Q: What does MGGAC give for AgH2OCl (Pmma) (+2% biaxial strain in the (001) plane) (remark: doubtful)?
A: The hole mass (harmonic mean over directions) is 1.119 m_e.

Q: What does optB86b-vdW give for ZrTaSnTe6 (Cm)?
A: The calculated band gap is 0.0 eV.

Task: estimate the WC result for Y4InS3 (I4/mmm).
Answer: calculated band gap 0.0 eV

Task: estimate the PBE0 result for CsBrF6 (R-3m).
Answer: calculated smallest direct gap 6.007 eV

Q: What does PET-OMat-S (machine-learned potential) give for InGa3NAs3 (P3m1)?
A: The volume is 22 Å³ per atom.

Q: What does PBEsol give for In3BAs2Sb2 (Pmm2)?
A: The bulk modulus is 57 GPa.

Task: estimate the r²SCAN result for Sn13C (I-4m2).
Answer: formation energy 0.3 eV per atom

Q: What does r²SCAN give for Sc3CoRh2Pt6 (C2/m) (ε_biax = -3.6% in the (001) plane) (remark: doubtful)?
A: The energy relative to the unstrained cell is 58.83 meV/atom.

Task: estimate the optB88-vdW result for CuAuAgSn2 (P3m1) (remark: doubtful: it relaxed to a cell whose proportions differ from the given one's by over 8%).
Answer: volume 21 Å³ per atom

Task: estimate the r²SCAN result for Ti5C4N (Immm) (ε_biax = +0.75% in the (010) plane).
Answer: density of states within about 0.2 eV of the Fermi level 0.182 states/eV per atom, energy relative to the unstrained cell 1.977 meV/atom and mean in-plane stress, positive in tension 4.444 GPa

Q: What does HSE06+D3 give for MgGa2SnO6 (P-3m1)?
A: The calculated band gap is 2.1 eV.

Q: What does r²SCAN give for Y4SnGeSe2 (P2/m)?
A: The density is 5.576 g/cm³, the mean distance to the nearest neighbour is 2.938 Å, the lattice constant a is 7.294 Å, the lattice constant b is 4.176 Å, the lattice constant c is 7.302 Å and the β of the conventional cell is 109.3 °.

Q: What does MEAM (force field) give for CoNi7 (Fm-3m) (ε_biax = -1.5% in the (001) plane)?
A: The energy relative to the unstrained cell is 4.064 meV/atom and the mean in-plane stress, positive in tension is -4.070 GPa.

Q: What does LC-ωPBE give for SO3 (P-42_1c) (P = 3 GPa)?
A: The calculated band gap is 13.6 eV.

Task: estimate the r²SCAN result for UPd2Sn2 (I4/mmm).
Answer: net magnetic moment 0.0 μB per atom

Task: estimate the HSE06 result for chalcopyrite CdSiAs2.
Answer: onset of strong absorption (10 per μm) 2.466 eV, reflectance at 589 nm 34.88 %, refractive index at 589 nm 3.876, extinction coefficient at 589 nm 0.172, refractive index at 193 nm 1.671 and extinction coefficient at 193 nm 2.555

Q: What does PET-OMAD-S+D3(BJ) (machine-learned potential) give for C3H9ClSn (P2_1/m)?
A: The volume is 11 Å³ per atom.

Measurements on PbVO3 (P4mm) find a volume of 13.49 Å³/atom (293 K, diffraction).
Task: estimate the SevenNet-l3i5 (machine-learned potential) result for cubic PbVO3 (Pm-3m).
Answer: volume 12 Å³ per atom

Task: estimate the M06-SX result for MgHg5Te6 (P3m1) (uniaxially strained by +1% along [11-20]).
Answer: calculated smallest direct gap 0.379 eV

Q: What does PET-MAD-S 1.6 (machine-learned potential) give for VNiAs (Pnma) (uniaxially strained by +1% along [100])?
A: The volume is 13 Å³ per atom.

Measurements on Kr (solid, Fm-3m) at ambient pressure find a band gap of 11.7 eV (20 K, optical absorption).
Task: estimate the HSEsol result for Kr (P63/mmc) (at 8 GPa).
Answer: calculated band gap 9.0 eV

Q: What does GFN1-xTB (tight binding) give for Zr5S8 (R-3m) (remark: doubtful: it relaxed to a cell whose proportions differ from the given one's by over 8%)?
A: The lowest optical phonon at the zone centre (negative if imaginary) is 41.01 cm⁻¹.

Q: What does PBEsol give for Ti3Si (Pm-3n)?
A: The volume is 15 Å³ per atom.

When WSe2 (P63/mmc) is measured, the volume is 20.15 Å³/atom (diffraction).
Q: What does rev-vdW-DF2 give for WSe2 (P-6m2)?
A: The volume is 21 Å³ per atom.

Task: estimate the r²SCAN result for TaIrSi (Pnma).
Answer: formation energy -0.9 eV per atom

Q: What does r²SCAN give for Pt2NiAl3 (P4/mmm)?
A: The volume is 14 Å³ per atom.

Q: What does r²SCAN give for Rh2Pd2SbAs (P4mm) (+2% uniaxial strain along [110])?
A: The mean transverse strain is -0.552 %.

Q: What does revTPSS give for Cs5AuCl4 (C2/m) (remark: doubtful: it includes the strain energy of another functional's geometry)?
A: The formation energy is -1.6 eV per atom.

Q: What does PBEsol give for Al7N3Sb2As2 (P1) (lattice parameters set to Ga7N3Sb2As2 values)?
A: The median energy of the optical transitions is 3.363 eV.

Q: What does r²SCAN give for PuMn2 (Fd-3m)?
A: The volume is 13 Å³ per atom.

Q: What does PET-MAD-S 1.6 (machine-learned potential) give for Mg5BeNiS8 (Immm)?
A: The volume is 17 Å³ per atom.

Task: estimate the LDA result for PbSrInSbO6 (F-43m) (remark: doubtful).
Answer: hole mass (harmonic mean over directions) 1.234 m_e